Computed values

Compound & Space group & Case & Theory & Remark & Result & experimental value \\
\hline
GeO$_{7}$Sc$_{2}$Si & #8 & +2.4% biaxial strain in the (010) plane & PET-OMAD-S (machine-learned potential) & - & energy relative to the unstrained cell 9.379 meV/atom; mean in-plane stress, positive in tension 5.324 GPa & - \\
cobalt iridium silicide Co$_{3}$IrSi$_{8}$ & #65 & at 4 GPa & GGA-PBE & - & density of states within about 0.4 eV of the Fermi level 0.336 states/eV per atom & - \\
PbRuO3 & Pm-3m & - & GGA-PBEsol & - & volume 12.1 Å³ per atom & - \\
GaP$_{2}$Sb & #59 & - & GGA-PBEsol & doubtful & density of states within about 0.2 eV of the Fermi level 0.336 states/eV per atom & - \\
KTiHf2O6 & C2/m & - & MACE-MPA-0 (machine-learned potential) & - & formation energy -3.12 eV per atom & - \\
PdSeTe & #156 & +3% biaxial strain in the (0001) plane, other dimensions held & PBE+D2 & - & density of states within about 0.2 eV of the Fermi level 0.446 states/eV per atom & - \\
brannerite-type O$_{6}$ThTi$_{2}$ & - & +3% uniaxial strain along [001], other dimensions held & r2SCAN meta-GGA & without LO-TO splitting & highest zone-center phonon frequency 730 cm⁻¹ & unstrained O6ThTi2 (brannerite (monoclinic), C2/m): highest zone-centre phonon 765 cm⁻¹ (ceramic, Raman spectroscopy) \\
L10 FeNi & - & +0.75% uniaxial strain along [001] & GGA-PBE & - & net magnetic moment 1.65 μB per atom & unstrained FeNi (alloy, Fm-3m): saturation moment per atom 1.64 μB (magnetic induction) \\
barium aluminum tantalum oxide Ba$_{2}$AlTaO$_{6}$ & #225 & - & r2SCAN meta-GGA & - & computed smallest direct gap 3.983 eV & - \\
MnFe$_{2}$Pt intermetallic & #187 & - & WC & doubtful & volume 11.9 Å³ per atom & - \\
CoLa$_{2}$O$_{6}$Si & #123 & on the lattice of La2CoTiO6 & vdW-DF & - & density of states within about 0.2 eV of the Fermi level 0.291 states/eV per atom; spin polarisation near the Fermi level -66.41 % & - \\
Li2CeYSe4 & C2/m & - & MACE-MPA-0 (machine-learned potential) & - & shear modulus (Hill average) 15.79 GPa; Young's modulus (Hill average) 40.07 GPa & - \\
rubidium lithium sulfide RbLiS$_{2}$ & #156 & - & PBE+D3 & doubtful: it includes the strain energy of another functional's geometry & formation energy -0.84 eV per atom & - \\
CGe$_{3}$Si$_{3}$ & #8 & -2% uniaxial strain along [001] & GFN1-xTB (tight binding) & - & density of states within about 0.4 eV of the Fermi level 0.091 states/eV per atom & - \\
GeSi$_{11}$ & #115 & +2.4% biaxial strain in the (001) plane & GFN1-xTB (tight binding) & doubtful: the gap is so narrow that the bands may be inverted & hole mass (harmonic mean over directions) 0.309 m_e & - \\
Ni2BiBr & R-3m & at 2 GPa & r2SCAN meta-GGA & - & density of states within about 0.2 eV of the Fermi level 0.609 states/eV per atom; mean Fermi velocity 3.814 10⁵ m/s & - \\
AsBrMg$_{2}$ & #160 & at 6 GPa & GGA-PBE & - & computed band gap 0.30 eV & - \\
WMoCSi & P3m1 & - & GGA-PBEsol & - & bulk modulus 287 GPa & - \\
vanadium cobalt silicide VCoSi & #216 & +1% biaxial strain in the (001) plane & r2SCAN meta-GGA & doubtful & static dielectric constant 40.1 & - \\
fcc Ca & #225 & at 2 GPa & DFT-LDA & - & density of states within about 0.2 eV of the Fermi level 1.196 states/eV per atom & - \\
BaClSb & #9 & - & GGA-PBEsol & - & lowest optical phonon at the zone centre (negative if imaginary) 30.15 cm⁻¹ & - \\
PbGe & R-3m & - & LDA (VWN) & - & computed band gap 0.00 eV & - \\
SeTeV & #164 & - & DFT-LDA & doubtful & density of states within about 0.2 eV of the Fermi level 0.592 states/eV per atom; spin polarisation near the Fermi level -11.79 % & - \\
vacancy-ordered double perovskite Rb2SnCl6 & Fm-3m & -1.5% uniaxial strain along [110] & HSE06 hybrid DFT & - & computed smallest direct gap 3.796 eV & unstrained Rb2SnCl6 (Fm-3m): optical gap 4.42 eV (powder, diffuse reflectance) \\